First-principles data

Measurements on TiO2 (P42/mnm) find a volume of 10.39 Å³/atom (300 K, diffraction). TiO₂ (titania) in P2₁/c was studied in r²SCAN+rVV10, where its mean atomic volume equals 24.1 Å^3/atom.
MoSbBi in I4/mmm (+0.5% biaxial strain in the (001) plane) was studied in rVV10, where its mean atomic volume equals 26.6 Å^3/atom.